When rhombohedral Sr$_2$NiZn [R3m] is calculated with r2SCAN+rVV10, the product of resistivity and electron mean free path along the least favourable axis is 19.8 ×10⁻¹⁶ Ω m².
When monoclinic Y(OH)Se [P2$_1$/m] is calculated with r²SCAN, the number of electrons in occupied 4d states per Y atom is 1.5, the mean energy of the filled yttrium 4d states measured from the valence band edge is -3.47 eV, the number of electrons in occupied 2p states per O atom is 5.0, the mean energy of the filled oxygen 2p states measured from the valence band edge is -5.01 eV, the number of electrons in occupied 1s states per H atom is 0.3 and the mean energy of the filled hydrogen 1s states measured from the valence band edge is -7.47 eV.
We ran r2SCAN+rVV10 on K3AcSc2Te6 [C2/m] and found that its energy above the convex hull is 30 meV/atom, its E$_{coh}$ per atom is 4.05 eV per atom, its density is 4.74 g cm⁻³ and its SOC-corrected formation energy is -1.539 eV per atom.
We ran r²SCAN on Ir-193 Moessbauer spectrometry of monoclinic Y$_3$Ir$_2$Ge$_4$ [C2/m] and found that its iridium isomer shift referenced to metallic iridium is 0.12 mm/s.
We ran r²SCAN on Ba6PuO8 [Fm-3m] and found that its calculated minimum direct band gap is 0.94 eV and its calculated E$_{gap}$ with SO coupling is 0.96 eV.
We ran r2SCAN shifted to the HSE06 gap on BaH2 [P63/mmc] and found that its absorption threshold for vertical transitions at α = 1 μm⁻¹ is 3.73 eV, its calculated onset–gap separation (E$_{onset}$ − E$_{gap}$) is 1.06 eV, its absorption threshold for vertical transitions at α = 10 μm⁻¹ is 3.90 eV, its absorption coefficient at 589 nm from direct transitions is 0.00 per μm and its ideal solar cell efficiency for a 0.5 μm thick absorber with direct absorption only is 0.3 %.
We ran r²SCAN on hexagonal MoIr$_3$ [P6$_3$/mmc] and found that its real permittivity ε′ at 633 nm is 14 and its dielectric loss factor ε″ at 633 nm wavelength is 39.
We ran r²SCAN on tetragonal V$_3$Cr$_2$Pd [P4/mmm] and found that its imaginary part of the dielectric constant due to interband transitions at 3 eV is 27 and its imaginary part of the dielectric constant due to interband transitions at 5 eV is 10.
We ran r²SCAN on rhombohedral Sc$_4$Co$_2$NiGa [R$\bar{3}$m] and found that its density of states at the Fermi level is 0.39 per eV per atom.
When hexagonal SrIr$_2$Al$_9$ [P6/mmm] is calculated with r²SCAN, the B$_0$ is 94 GPa.
When tetragonal Ni$_{12}$GeSb$_3$ [P4/mmm] is calculated with r²SCAN, the bare Drude plasma energy is 3.25 eV, the lowest bare plasma energy over all polarisations is 2.88 eV, the lowest-energy plasmon is 17.26 eV, the localised surface plasmon Q factor (−ε$_1$/ε$_2$) for 633 nm light is 0.53, the solar-weighted absorptance of an optically thick sample is 39 % and the visible transmittance T$_{vis}$ at a film thickness of 10 nm is 26 %.
When tetragonal Zr$_3$Cu$_2$ [I4/mmm] is calculated with r²SCAN, the real permittivity ε′ at 633 nm is -1.5 and the dielectric loss factor ε″ at 633 nm wavelength is 24.
We ran r²SCAN on tetragonal VRh$_5$Zn$_2$ [I4/mmm] and found that its small-sphere absorption in water over the 400–700 nm range is 7.7 μm²/μm³ and its small-sphere absorption in water over the 700–1350 nm range is 2.2 μm²/μm³.
We ran r²SCAN on tetragonal Fe$_3$Zn$_4$ [I4/mmm] and found that its product of resistivity and electron mean free path along the least favourable axis is 15.8 ×10⁻¹⁶ Ω m² and its spin polarization P of the electric current is 70 %.
We ran r2SCAN+rVV10 on Sr2Pd3Bi2 [C2/m] and found that its distance between the nearest palladium and bismuth atoms is 2.78 Å, its nearest-neighbour Pd–Pd distance is 2.80 Å and its distance between the nearest strontium and palladium atoms is 3.18 Å.
When Co3Ga3Ge [R-3m] is calculated with r²SCAN, the product of resistivity and electron mean free path along the least favourable axis is 11.3 ×10⁻¹⁶ Ω m² and the spin polarization P of the electric current is 33 %.
When YSF [R-3m] is calculated with r²SCAN, the volume is 19.5 Å3/atom. Experimentally, YSF (P63/mmc) has a volume of 19.88 Å³/atom (diffraction).
We ran r²SCAN on ScCuSi [P63mc] and found that its heat of formation is -0.70 eV per atom.
We ran HSE on orthorhombic BaCuAsS$_3$ [Pbam] and found that its calculated minimum direct band gap is 2.26 eV and its calculated E$_{gap}$ with SO coupling is 2.25 eV.
We ran r2SCAN+SOC on tetragonal YCuTe$_2$ [P$\bar{4}$2$_1$m] and found that its E$_g$ (r2SCAN+SOC) is 0.78 eV. When YCuTe2 (low-temperature trigonal, P-3m1) is measured, the band gap is 0.6 eV (ceramic).
We ran r²SCAN on monoclinic Y$_2$AgZn$_2$ [C2/m] and found that its imaginary part of the dielectric constant due to interband transitions at 0.5 eV is 106, its imaginary part of the dielectric constant due to interband transitions at 0.75 eV is 67, its imaginary part of the dielectric constant due to interband transitions at 1 eV is 46, its imaginary part of the dielectric constant due to interband transitions at 1.25 eV is 32, its imaginary part of the dielectric constant due to interband transitions at 1.5 eV is 21 and its imaginary part of the dielectric constant due to interband transitions at 2 eV is 11.
We ran r²SCAN on tetragonal Hf$_3$TaMn$_4$ [P4/mmm] and found that its volume is 16.3 Å3/atom.
When monoclinic thallium(I) oxalate [P2$_1$/c] is calculated with r²SCAN, the elastic stiffness constant C$_{44}$ is 10.6 GPa, the elastic stiffness constant C$_{55}$ is 14.2 GPa, the elastic stiffness constant C$_{66}$ is 5.4 GPa, the elastic stiffness constant C$_{15}$ is 1.9 GPa, the elastic stiffness constant C$_{25}$ is 8.7 GPa and the elastic stiffness constant C$_{35}$ is -0.5 GPa.
We ran r2SCAN+SOC on triclinic C$_{15}$H$_{10}$Cl$_2$O [P$\bar{1}$] and found that its valence-band spin splitting is 0.00 meV, its spin-splitting parameter α of the valence band is 0.00 eV Å, its magnitude of the conduction-band spin splitting is 0.00 meV and its spin-splitting coefficient α for conduction electrons is 0.00 eV Å.